Q: What does vdW-DF-cx give for IrW3O8 (Immm) (remark: doubtful: it includes the strain energy of another functional's geometry)?
A: The enthalpy of mixing ΔH_mix from the P42/mnm end members IrO2 and WO2 is 22.10 meV/atom.

Task: estimate the MACE-MPA-0 (machine-learned potential) result for Mn_{Pd}^{0} (next to 2 Fe, 2 Mn, 6 Ni and 2 Pd) in Mn2FePd3Ni6 (Amm2, orthorhombic) (24 atoms per supercell, pure elements as reference).
Answer: defect formation enthalpy ΔH_f 0.38 eV

Task: estimate the hybrid DFT (HSE06) result for Fe_{Cr} in CrCuAl2 (P4/mmm, tetragonal) (site fraction 1/8).
Answer: near-Fermi-level density of states (DOS, window half-width ≈ 0.4 eV) 0.276 states/eV per atom, spin polarisation in the vicinity of the Fermi level -1.91 %, total magnetization of the cell 26.86 μB and maximum site-projected spin moment 3.567 μB

Task: estimate the hybrid DFT (HSE06) result for Cd_{Cu} (site 1 of 2) in copper selenophosphate (Pmn2_1, orthorhombic) (site fraction 1/12).
Answer: calculated E_LUMO − E_HOMO 0.000 eV

Q: What does DFT (r2SCAN) give for a neutral Sr vacancy in SrTiO3 (R-3c) (40-atom cell)?
A: The average outward displacement of the defect's nearest neighbors is 0.075 Å and the maximum displacement of a host atom from its unrelaxed position is 0.180 Å.

Q: What does DFT (PBEsol) give for CuPtSb(110) (F-43m, cubic) (t_film = 12.9 Å)?
A: The electron work function is 4.76 eV.

Task: estimate the DFT-LDA result for Ti6RhCu(100) (I4/mmm, tetragonal) (t_film = 6.4 Å).
Answer: near-Fermi-level density of states (DOS, window half-width ≈ 0.2 eV) 1.583 states/eV per atom

Q: What does r2SCAN-L give for NiAs-type cobalt monoantimonide (P6_3/mmc, hexagonal)?
A: The near-Fermi-level density of states (DOS, window half-width ≈ 0.4 eV) is 0.712 states/eV per atom.

Q: What does optB88-vdW give for a film, in (10-10) orientation, of Ca2RhZn3 (≈9-Å-thick layer with the outermost Ca substituted by Sr, indices in the ordered crystal's lattice basis)?
A: The electron work function is 2.40 eV.

Task: estimate the r2SCAN+D3(BJ) result for Br_{Se} (site 7 of 10) in ZrSnPt3Se10 (P3m1, trigonal) (site fraction 1/30).
Answer: substitutional energy 0.47 eV

Q: What does hybrid DFT (HSE06) give for a (100) film of Rb3NiO2 (about 9 Å thick, with K for the outermost Rb)?
A: The maximum site-projected spin moment is 0.936 μB.

Q: What does DFT (r2SCAN) give for Sc3PtGa2Al3(10-10) (P-62m, hexagonal) (t_film = 11.5 Å)?
A: The specific surface energy is 1.75 J m-2.

Q: What does PET-MAD-S 1.6 (machine-learned potential) give for Ag4Sc4Cd3InAl4 (Immm)?
A: The bulk modulus B is 74 GPa.

Q: What does r2SCAN+SOC give for BaSrPt2Ga2 (P-3m1, trigonal)?
A: The near-Fermi-level density of states (DOS, window half-width ≈ 0.4 eV) is 0.628 states/eV per atom.

Q: What does PBE0-1/3 give for O_{Cl} (site 1 of 3) in CsCaMnCl6 (C2, monoclinic) (site fraction 1/18)?
A: The calculated E_LUMO − E_HOMO is 3.312 eV, the total magnetization of the cell is 11 μB and the maximum site-projected spin moment is 3.909 μB.

Q: What does r2SCANh give for Zn_{Ge} in spinel nickel germanate (site fraction 1/4)?
A: The calculated largest energy gap near the Fermi level is 2.144 eV, the calculated E_LUMO − E_HOMO is 0.000 eV, the total magnetization of the cell is 14 μB and the maximum site-projected spin moment is 1.674 μB.

Task: estimate the hybrid DFT (HSE06) result for a film, in (10-11) orientation, of Fe3SnGe (≈8-Å-thick layer with the outermost Fe substituted by Os, indices in the ordered crystal's lattice basis).
Answer: near-Fermi-level density of states (DOS, window half-width ≈ 0.2 eV) 0.367 states/eV per atom, spin polarisation in the vicinity of the Fermi level -5.57 % and maximum site-projected spin moment 2.961 μB

Task: estimate the PBEsol+DMFT result for a neutral Pt-on-Co antisite in CoPt4 (I4/mmm) (25-atom cell).
Answer: maximum PM-phase persistent d-shell moment 1.584 μB and maximum instantaneous local moment of a d shell 1.929 μB

Q: What does PBEsol+DMFT give for Mn_{Cu} in BeCu2SiTe4 (I-42m, tetragonal) (site fraction 1/8)?
A: The maximum PM-phase persistent d-shell moment is 4.759 μB and the maximum instantaneous local moment of a d shell is 4.786 μB.

Task: estimate the HISS result for InAl2As3(100) (Pmn2_1, orthorhombic) (t_film = 12.3 Å).
Answer: calculated bandgap 2.01 eV

Task: estimate the r2SCAN+rVV10 result for KZn4P3(11-20) (R-3m, rhombohedral) (t_film = 10.0 Å).
Answer: CBM depth below vacuum 3.40 eV

Task: estimate the DFT (r2SCAN) result for CoPtF6 (R-3, rhombohedral).
Answer: lattice parameter along the a axis 4.987 Å and c-axis length 13.66 Å
When CoPtF6 (R-3) is measured, a = 5, c = 13.81 Å.

Q: What does hybrid DFT (HSE06) give for Cu_{i}^{0} in GaAl2P2As (Cm, monoclinic) (36 atoms per supercell, pure elements as reference) (remark: doubtful: it includes the strain energy of another functional's geometry)?
A: The defect formation enthalpy ΔH_f is 2.10 eV.

Q: What does r2SCAN+SOC give for the (110) surface of Ag2ZnSiS4 (Pmn21) (10.0 Å film) (remark: doubtful: it includes the strain energy of another functional's geometry)?
A: The specific surface energy is 0.25 J m-2.